Simulation summary

We ran DFT-HSE06 on 3R-CuAlO₂ (remark: without LO-TO splitting) and found that its highest Γ-point phonon frequency is 773 cm-1. Experiment gives it a highest zone-centre phonon of 767.2 cm⁻¹ (rhombohedral delafossite, Raman spectroscopy). When Cd2AlBiO6 [R3] is calculated with PBE0+SOC (remark: without LO-TO splitting), the highest Γ-point phonon frequency is 692 cm-1. When Al2 Hf1 N4 Zn1 [No. 121] is calculated with DFT-PBEsol (remark: without LO-TO splitting), the highest Γ-point phonon frequency is 736 cm-1. When TiSi3C4 [P-4m2] (at 8 GPa) is calculated with DFT-r2SCAN (remark: without LO-TO splitting), the highest Γ-point phonon frequency is 906 cm-1. We ran SevenNet-l3i5 (machine-learned potential) on La1 Li3 Sb2 [No. 164] (remark: without LO-TO splitting) and found that its highest Γ-point phonon frequency is 341 cm-1. We ran DFT-PBEsol on Ca1 Cd1 O2 [No. 166] (remark: without LO-TO splitting) and found that its highest Γ-point phonon frequency is 452 cm-1. We ran PET-MAD-S 1.6 (machine-learned potential) on Al1 Ga3 In3 Sb7 [No. 160] (remark: without LO-TO splitting) and found that its highest Γ-point phonon frequency is 312 cm-1. When Heusler TiCo₂Al [No. 225] (+1% [110] uniaxial strain) is calculated with DFT-r2SCAN (remark: without LO-TO splitting), the highest Γ-point phonon frequency is 353 cm-1. We ran DFT-HSE06 on Rh1 Sn1 [No. 194] (remark: without LO-TO splitting) and found that its highest Γ-point phonon frequency is 214 cm-1. We ran DFT-PBEsol on Al1 Ga3 Ge4 Pt4 [No. 215] (remark: without LO-TO splitting) and found that its highest Γ-point phonon frequency is 275 cm-1. We ran DFT-PBEsol on Cr2N [P63/mmc] (remark: without LO-TO splitting) and found that its highest Γ-point phonon frequency is 630 cm-1. When half-Heusler HfPtGe is calculated with DFT-PBEsol (remark: without LO-TO splitting), the highest Γ-point phonon frequency is 183 cm-1. We ran DFT-PBEsol on Al3 Ge3 Nb2 Ni4 [No. 139] (remark: without LO-TO splitting) and found that its highest Γ-point phonon frequency is 329 cm-1. We ran DFT-PBEsol on Al1 Ga4 P6 Sc1 [No. 156] (remark: without LO-TO splitting) and found that its highest Γ-point phonon frequency is 445 cm-1. When Se2 Te1 [No. 5] (uniaxial [010] strain of -3%, laterally clamped) is calculated with HSE06+D3 (remark: without LO-TO splitting), the highest Γ-point phonon frequency is 239 cm-1. We ran HSE12s on Au1 Pd1 Sn1 Zr1 [No. 216] (remark: without LO-TO splitting) and found that its highest Γ-point phonon frequency is 150 cm-1.